DFT results

Crystal & Space group & Case & Theory & Remark & Result & measured \\
\hline
tetragonal magnesium cadmium lead oxide (MgCdPb$_{2}$O$_{4}$) & P4mm & at 2 GPa & rev-vdW-DF2 & - & volume 16.4 Å³ per atom & - \\
Cs2TeI6 & Fm-3m & +2% uniaxial strain along [111] & MACE-MPA-0+D3(BJ) (machine-learned potential) & - & volume 45.8 Å³ per atom & - \\
hexagonal hafnium tungsten carbide (HfW$_{3}$C$_{2}$) & P6$_{3}$/mmc & -2% biaxial strain in the (0001) plane & PBEsol & - & a 2.977 Å; lattice parameter c 20.15 Å; crystal density 16.19 g cm⁻³; mean nearest-neighbor separation 2.254 Å; d$_{min}$(Hf–first shell) 2.977 Å; distance from hafnium to the furthest atom in its first coordination sphere 3.050 Å & - \\
Ba3Ti2SnO9 & Cmmm & at 2.5 GPa & r²SCAN & doubtful & hole conductivity effective mass (directional harmonic mean) 1.227 mₑ & - \\
orthorhombic yttrium aluminum silicide (Y$_{2}$AlSi$_{2}$) & Immm & +1.5% uniaxial strain along [010] & LDA & - & density of electronic states g(E) within roughly 0.2 eV on either side of the Fermi level 0.491 states/eV per atom & - \\
CaCd2S3 & Cmmm & - & WC & - & density of electronic states g(E) within roughly 0.2 eV on either side of the Fermi level 0.183 states/eV per atom & - \\
orthorhombic vanadium(V) oxide arsenate & Pmn2$_{1}$ & -2.25% biaxial strain in the (001) plane, other dimensions held & LDA & - & calculated minimum direct band gap 1.741 eV & - \\
Cu2AsBr & #156 & +3% uniaxial strain along [11-20], other dimensions held & PBEsol & - & mean nearest-neighbor separation 2.344 Å; d$_{min}$(Cu–first shell) 2.261 Å; distance from copper to the furthest atom in its first coordination sphere 2.490 Å & - \\
GaS & R-3m & - & r2SCAN+rVV10 & - & volume 21.6 Å³ per atom & GaS (P63/mmc): volume 21.57 Å³/atom (diffraction) \\
tetragonal sodium gold nitride (NaAu$_{2}$N) & P4/mmm & - & SevenNet-l3i5 (machine-learned potential) & - & bulk modulus B$_{0}$ 69 GPa & - \\
KLiNb2O6 & R3 & - & PBE & doubtful & effective mass of electrons 2.21 mₑ & - \\
rhombohedral SnSi$_{7}$C$_{8}$ & R3m & +1% uniaxial strain along [11-20] & GFN1-xTB (tight binding) & - & calculated band gap 1.82 eV & - \\
rhombohedral scandium indium oxide (ScInO$_{3}$) & R32 & - & MS2 & - & hole conductivity effective mass (directional harmonic mean) 1.386 mₑ & - \\
monoclinic Li$_{2}$AsPS$_{6}$ & Cm & +3% biaxial strain in the (100) plane & GLLB-SC & doubtful & hole conductivity effective mass (directional harmonic mean) 1.194 mₑ & - \\
rhombohedral yttrium monoaluminate & R32 & - & PBEsol & - & VRH shear modulus G 78.44 GPa; E$_{Hill}$ 205.8 GPa; elastic constant C$_{11}$ 323.7 GPa; elastic constant C$_{12}$ 154.6 GPa; elastic constant C$_{13}$ 122.7 GPa & - \\
trigonal Sc$_{2}$CS & P3m1 & -1.5% biaxial strain in the (0001) plane & PBE & - & calculated minimum direct band gap 1.214 eV & - \\
trigonal Al$_{4}$SeS$_{3}$ & P3m1 & on the lattice of Ga4SeS3 & LDA & - & calculated minimum direct band gap 2.156 eV & - \\
trigonal rubidium chromium vanadium oxide (Rb$_{3}$CrV$_{2}$O$_{8}$) & P$\bar{3}$m1 & - & PBE+U & - & a 5.802 Å; lattice parameter c 7.947 Å & - \\
orthorhombic indium gallium sulfide (In$_{3}$GaS$_{4}$) & Cmmm & - & PET-MAD-S 1.6 (machine-learned potential) & - & formation energy per atom -0.56 eV/atom & - \\
tetragonal LaYPt$_{4}$Ga$_{4}$ intermetallic & P4mm & at 4 GPa & r²SCAN & doubtful & D(E$_{F}$) 0.551 states/eV per atom & - \\
trigonal Fe$_{3}$Co$_{2}$Ni intermetallic & P$\bar{3}$m1 & - & MACE-MPA-0 (machine-learned potential) & - & elastic constant C$_{44}$ 68.04 GPa & - \\
PbCdSSe & R3m & - & MACE-MPA-0 (machine-learned potential) & without LO-TO splitting & highest-frequency Γ mode without LO–TO splitting 193 1/cm & - \\
KMgYN2 & P-4m2 & at 2 GPa & LDA & - & calculated band gap 1.27 eV & - \\
monoclinic zinc molybdenum tungsten nitride (Zn$_{6}$MoWN$_{8}$) & Pm & - & r²SCAN & - & d$_{min}$(W–first shell) 1.865 Å; distance from tungsten to the furthest atom in its first coordination sphere 1.885 Å & - \\
h-BN & P63/mmc & -2.4% uniaxial strain along [11-20], other dimensions held & rev-vdW-DF2 & without LO-TO splitting & highest-frequency Γ mode without LO–TO splitting 1424 1/cm & unstrained BN (hexagonal, AA' stacking, P63/mmc): highest zone-centre phonon 1367 cm⁻¹ (infrared spectroscopy) \\
tetragonal Al$_{2}$AsSb & P$\bar{4}$m2 & - & r²SCAN & - & a 4.191 Å; lattice parameter c 5.933 Å; crystal density 3.995 g cm⁻³; mean nearest-neighbor separation 2.536 Å & - \\
cubic AlB$_{3}$As$_{4}$ & P$\bar{4}$3m & - & r²SCAN & without LO-TO splitting & highest-frequency Γ mode without LO–TO splitting 642 1/cm & - \\
hexagonal NbCo$_{2}$ intermetallic & P6$_{4}$22 & at 4.5 GPa & PBE & - & a 4.532 Å; lattice parameter c 6.420 Å; crystal density 9.195 g cm⁻³; mean nearest-neighbor separation 2.507 Å; Co-site bond length averaged over the 10 nearest neighbours 2.573 Å & - \\
monoclinic Ba$_{2}$BiTaO$_{6}$ & - & -0.5% biaxial strain in the (100) plane & PBEsol & - & strain energy per atom 0.813 meV per atom; average in-plane stress (tensile positive) -1.462 GPa & - \\
trigonal magnesium zinc oxide (Mg$_{3}$ZnO$_{4}$) & P3m1 & +1.5% biaxial strain in the (11-20) plane & PET-OMAD-S (machine-learned potential) & - & strain energy per atom 2.755 meV per atom; average in-plane stress (tensile positive) 2.569 GPa & - \\
trigonal titanium tantalum carbide (TiTa$_{3}$C$_{4}$) & P3m1 & - & WC & - & density of electronic states g(E) within roughly 0.2 eV on either side of the Fermi level 0.498 states/eV per atom & - \\
trigonal NbW$_{2}$CN$_{2}$ & P3m1 & at 8 GPa & PBEsol & - & calculated band gap 0.00 eV & - \\